Simulation summary

crystal & symmetry & system & method & result & expt. \\
\hline
AgRu$_{2}$Al$_{3}$In & Amm2 & - & HLE17 & calculated energy gap 0.00 eV & - \\
hexagonal perovskite barium nickelate & - & (0001) plane strained biaxially by -2% & hybrid DFT (HSE06) & V/N 12.7 Å^3/atom & unstrained BaNiO3 (P63/mmc): volume 13.20 Å³/atom (diffraction) \\
Sr$_{4}$Hf$_{3}$O$_{10}$ & I4/mmm & (110) plane strained biaxially by -1% & DFT-PBEsol & V/N 14.1 Å^3/atom & - \\
Ta$_{2}$V$_{2}$Si$_{4}$As$_{3}$P & I4mm & - & DFT (LDA) & D(E) averaged from about 0.4 eV below to about 0.4 eV above E$_{F}$ 0.296 states/eV per atom & - \\
Mg$_{3}$Be$_{4}$STe$_{6}$ & R3m & - & DFT-PBEsol & CBM effective mass 0.40 mₑ & - \\
SrLa$_{2}$Te$_{2}$F$_{4}$ & I4/mmm & - & PBEsol+D3 & CBM effective mass 0.47 mₑ & - \\
LuAl$_{2}$Ga$_{6}$ & P6/mmm & - & SevenNet-0 (machine-learned potential) & lowest optical phonon frequency at Γ (imaginary shown as negative) -36.90 1/cm & - \\
SrCaY4O8 & Amm2 & - & DFT (r2SCAN) & E$_{f}$ -3.66 eV/atom & - \\